Computed values

crystal, space group, system, measured, functional, cell volume per atom [Å³ per atom]
Bi2Te2Se, R-3m, -4.5% biaxial strain in the (0001) plane, -, SevenNet-0+D3(BJ) (machine-learned potential), 31
monoclinic HfWN, Cm, -, -, r2SCAN meta-GGA, 13
δ-tungsten mononitride, P-6m2, -, volume 10.23 Å³/atom (diffraction), PET-OMat-S (machine-learned potential), 10
tetragonal CoCu2Ga, P4mm, -, -, PET-OMat-S (machine-learned potential), 12
KCaI3, P4/mbm, -, -, r2SCAN meta-GGA, 44
monoclinic WMoS2Se2, Pm, +1% biaxial strain in the (001) plane, -, PBE+D3(BJ), 19
antiperovskite Ca3PbO, Pm-3m, -, volume 22.77 Å³/atom (diffraction), DFT (PBEsol), 22
V12AlSn3, Pmmm, at 20 GPa, -, r2SCAN meta-GGA, 13